Calculated properties

HSE06 gives Br4 Na1 Y1 (space group P2/c) a calculated least direct gap of 5.18 eV.

HSE06 predicts that Sc2O2S (space group P-3m1) has a calculated least direct gap of 3.93 eV.

Experimentally, Ca2Sn (Pnma) has a band gap of 0.9 eV (298 K, from conductivity slope or optical absorption edge, not stated which). HSE06 predicts that orthorhombic Ca₂Sn has a calculated least direct gap of 0.27 eV.

HSE06 gives ordered Cs₀.₅Rb₀.₅PbBr₃ (space group Pm) a calculated least direct gap of 2.59 eV.

r2SCAN gives ordered In₀.₅Ga₀.₅S (space group Pmn2₁) a calculated least direct gap of 2.37 eV.

HSE06 gives Ba3 Bi1 Br3 (space group Pm-3m) a calculated least direct gap of 1.48 eV.

HSE06 gives Cs1 Pd1 Se2 (space group C2/m) a calculated least direct gap of 1.74 eV.

HSE06 gives alpha-BeSO₄ a calculated least direct gap of 9.35 eV.

HSE06 gives Cs2InCrI6 (space group Fm-3m) a calculated least direct gap of 0.95 eV.

HSE06 predicts that Ag1 K2 Nb1 O4 (space group Amm2) has a calculated least direct gap of 3.70 eV.

r2SCAN+U gives Ag1 Li2 O4 U1 (space group I4/mmm) a calculated least direct gap of 1.15 eV.

Experiment gives TiIrSb (F-43m) a smallest direct gap of 2.4 eV (powder, diffuse reflectance). HSE06 predicts that half-Heusler TiIrSb has a calculated least direct gap of 2.54 eV.